{"formula": "Mn24ZrSi7O32F16", "sg": "Cm", "xc": "r2SCAN+U", "magnetic moment [Bohr magnetons per atom]": 0.00}
{"formula": "monoclinic strontium monoaluminate", "xc": "r2SCANh", "computed Eg (direct) [eV]": 5.88, "D_calc [g/cc]": 3.58, "energy relative to competing phases [meV atom⁻¹]": -7, "lab value": "optical gap = 6.5 eV (onset of fundamental absorption in VUV spectra)"}
{"formula": "LiNi₂Ru₂CuSi₂", "sg": "P4̄m2", "xc": "r²SCAN", "formation energy [eV/atom]": -0.41}
{"formula": "Ca₂Al₃Si", "sg": "R3̄m", "xc": "r²SCAN", "compression modulus [GPa]": 66}
{"formula": "Bi2In4S9", "sg": "P21/m", "xc": "r2SCAN+rVV10", "minimum site-exchange energy of two unlike atoms [eV]": 1.11}
{"formula": "MgCdTeS", "sg": "R3m", "xc": "r2SCAN+rVV10", "D_calc [g/cc]": 4.33, "energy relative to competing phases [meV atom⁻¹]": 153, "cohesive energy [eV/atom]": 3.14}
{"formula": "ScTi₃N₄", "sg": "Cmmm", "xc": "LDA", "formation energy [eV/atom]": -2.18}
{"formula": "ferrous titanate (FeTiO₃)", "sg": "P1̄", "case": "(001) surface plane", "xc": "r2SCAN+U", "adsorption energy of atomic hydrogen on a surface anion [eV]": 0.76}
{"formula": "ZnAlAsS", "sg": "Pmn2₁", "xc": "r2SCAN+rVV10", "D_calc [g/cc]": 3.94, "cohesive energy [eV/atom]": 3.67}
{"formula": "Ir₂ZnB₂", "sg": "I4/mmm", "xc": "r²SCAN", "modulus of elasticity in shear [GPa]": 122, "E-modulus [GPa]": 314}
{"formula": "KScSe₂", "sg": "R3̄m", "xc": "HSE06", "computed Eg (direct) [eV]": 3.11, "computed Eg (with SOC) [eV]": 2.18, "D_calc [g/cc]": 3.84, "energy relative to competing phases [meV atom⁻¹]": -120}
{"formula": "Zr₇O₁₁N₂", "sg": "P1", "case": "(121̄) surface plane", "xc": "r²SCAN", "surface energy per unit area [J/m2]": 1.22}
{"formula": "LiZnP", "sg": "F-43m", "xc": "HSE06", "computed energy band gap [eV]": 1.87, "lab value": "band gap = 2.04 eV (half-Heusler)"}
{"formula": "V2P4S13", "sg": "P-1", "xc": "r2SCAN+rVV10", "compression modulus [GPa]": 18}
{"formula": "La₃HfO", "sg": "Pm3̄m", "xc": "r2SCAN+rVV10", "modulus of elasticity in shear [GPa]": 34, "E-modulus [GPa]": 89}
{"formula": "scandium digermanide (ScGe₂)", "sg": "Cmcm", "case": "compare: mixture", "xc": "RPBE", "RPBE equilibrium volume [Å3/atom]": 19.16, "RPBE formation energy [eV/atom]": -0.525}
{"formula": "Hf2ZnAl5", "sg": "Pbam", "xc": "r²SCAN", "compression modulus [GPa]": 115}
{"formula": "CdGa₄Sb₄Se", "sg": "R3m", "case": "start: r²SCAN", "xc": "GW (G0W0@r2SCAN)", "computed energy band gap [eV]": 0.62}
{"formula": "LaZn₁₁", "sg": "I4₁/amd", "case": "(211) surface plane", "xc": "r²SCAN", "surface energy per unit area [J/m2]": 1.18}
{"formula": "Cu2InAlTe4", "sg": "I-4", "case": "(110) surface", "xc": "r²SCAN", "surface energy per unit area [J/m2]": 0.38}
{"formula": "LiNi₂Se₂", "sg": "P3̄m1", "case": "(0001) surface plane", "xc": "BEEF-vdW, on RPBE's structures", "Cl adsorption energy (BEEF-vdW) [eV]": -1.85}
{"formula": "CsAuGeSe₃", "sg": "C2/m", "xc": "HSEsol", "computed energy band gap [eV]": 1.90}
{"formula": "Cd2SnO4", "sg": "R-3", "xc": "HSE06", "computed Eg (direct) [eV]": 1.96, "computed Eg (with SOC) [eV]": 1.96}
{"formula": "NdNi₆Ge₄", "sg": "P6̄m2", "case": "(101̄1) surface plane, spin polarization neglected", "xc": "LDA", "surface energy per unit area [J/m2]": 1.73}
{"formula": "MgBe₂Se₃", "sg": "Cc", "xc": "r2SCAN+rVV10", "D_calc [g/cc]": 3.91, "energy relative to competing phases [meV atom⁻¹]": 53, "cohesive energy [eV/atom]": 4.01}
{"formula": "Sr₂Cr₃As₂O₂", "sg": "I4/mmm", "xc": "r²SCAN", "D_calc [g/cc]": 5.57, "energy relative to competing phases [meV atom⁻¹]": -28, "cohesive energy [eV/atom]": 4.39, "density of states at the Fermi level [per eV per atom]": 0.37}
{"formula": "scheelite strontium tungsten oxide", "xc": "r²SCAN", "energy of the self-trapped hole level above the valence band maximum [eV]": 1.78, "EST(h⁺) [eV]": 0.54, "O-site self-trapped hole (STH) level above the valence band edge [eV]": 1.78}
{"formula": "Gd₂Pd₂Cd", "sg": "P4/mbm", "case": "(201) surface plane", "xc": "r²SCAN", "surface energy per unit area [J/m2]": 1.05}
{"formula": "Yb₃Ge₅", "sg": "P6̄2m", "case": "(112̄1) surface plane", "xc": "r²SCAN", "remark": "on the first side of (11−21), N next to Yb, H to Ge and Yb", "Ea(NH₃* dissociation, r2SCAN) [eV]": 0.83, "r2SCAN transition-state energy for NH₃ dissociation [eV]": -0.157, "r2SCAN final-state (FS) energy of NH₃ split into neighbouring adsorbates [eV]": -0.96}
{"formula": "MoMnAs₂", "sg": "P2₁/m", "case": "(101) surface plane", "xc": "r²SCAN", "ΔE_ads of undissociated H₂O at the r²SCAN level [eV]": -0.66}
{"formula": "NaInTe₂", "sg": "I4/mcm", "xc": "r²SCAN", "minimum site-exchange energy of two unlike atoms [eV]": 1.85}
{"formula": "La₃Pd₈Bi₄", "sg": "Fm3̄m", "xc": "r²SCAN", "formation energy [eV/atom]": -0.69}